First-principles data

hexagonal magnesium diboride by LAK -> lattice constant a 3.068 Å, lattice constant c 3.482 Å; vs measured: a = 3.086, c = 3.524 Å (powder, 298 K, X-ray diffraction)
chromous chloride (CrCl2) (space group Pnnm) by r2SCAN-L -> lattice constant a 6.027 Å, lattice constant b 6.776 Å, lattice constant c 3.431 Å; vs measured: a = 6.624, b = 5.974, c = 3.488 Å (X-ray powder diffraction, on the paper's own axes)
C16 Zr2Ni (space group I4/mcm) by rev-vdW-DF2 -> longitudinal speed of sound 4.57 km/s, transverse speed of sound 1.71 km/s, Debye temperature 216 K; vs measured: longitudinal speed of sound 4.3 km/s (tetragonal CuAl2-type, 300 K, ultrasonic sound velocity), transverse speed of sound 1.801 km/s (tetragonal CuAl2-type, 300 K, ultrasonic sound velocity), Debye temperature 216 K (CuAl2 type)
zinc selenite (ZnSeO3) (space group Pbca) by r2SCAN -> cohesive energy 3.70 eV per atom
hexagonal perovskite Ta4Ba5O15 by HSEsol -> static dielectric constant 35.2; vs measured: static permittivity 28 (powder, microwave resonator)
molybdenum tribromide (MoBr3) (space group Pmmn) by r2SCAN+U+rVV10 -> volume 29.9 Å³ per atom; vs measured: volume 28.53 Å³/atom (diffraction)
Zr-Al compound Zr3Al (space group Pm-3m) by r2SCAN+D4 -> isotropic shear modulus 59.8 GPa, isotropic Young's modulus 150 GPa, isotropic Poisson's ratio 0.257, elastic constant C11 155 GPa, elastic constant C12 77.6 GPa, elastic constant C13 77.6 GPa; vs measured: Young's modulus 135 GPa (L1_2)
NaVSi2O6 (space group C2/c) by revPBE+D3 -> isotropic shear modulus 68.7 GPa, isotropic Young's modulus 172 GPa, isotropic Poisson's ratio 0.248, elastic constant C11 227 GPa, elastic constant C12 87.3 GPa, elastic constant C13 51.8 GPa
M-type hexaferrite strontium ferrite by HSE06+D3 (remark: D3 may have made this false) -> magnetic moment 0.62 μB per atom; vs measured: saturation moment per atom 0.644 μB (magnetoplumbite)
calcium metavanadate (CaV2O6) (space group C2/m) by rVV10 -> calculated least direct gap 2.65 eV
bismuth oxide iodate (BiO(IO3)) (space group Pca21) by revPBE -> volume 16.8 Å³ per atom; vs measured: volume 14.96 Å³/atom (296 K, diffraction)
braunite (Mn7SiO12) by HSEsol -> calculated band gap 1.80 eV
Th2Se5 (thorium selenide) (space group Pbcn) by PBE -> calculated least direct gap 0.68 eV
V2AlC MAX phase (space group P63/mmc) by MS2 -> isotropic shear modulus 137 GPa, isotropic Young's modulus 330 GPa, isotropic Poisson's ratio 0.203, elastic constant C11 348 GPa, elastic constant C12 82.7 GPa, elastic constant C13 117 GPa; vs measured: shear modulus 116 GPa (polycrystal, ultrasonic speeds of sound), Young's modulus 283 GPa (211 MAX phase), Poisson's ratio 0.2 (211 MAX phase)
LaAu2Ge2 (lanthanum gold germanide) (space group I4/mmm) by rVV10 -> lattice constant a 4.556 Å, lattice constant c 10.651 Å; vs measured: a = 4.422, c = 10.45 Å (ThCr2Si2-type tetragonal, 300 K, powder XRD)
γ-silicon nitride (space group Fd-3m) by r2SCAN+rVV10 -> calculated band gap 4.00 eV; vs measured: band gap 4.8 eV (cubic spinel, powder, soft X-ray absorption and emission spectroscopy)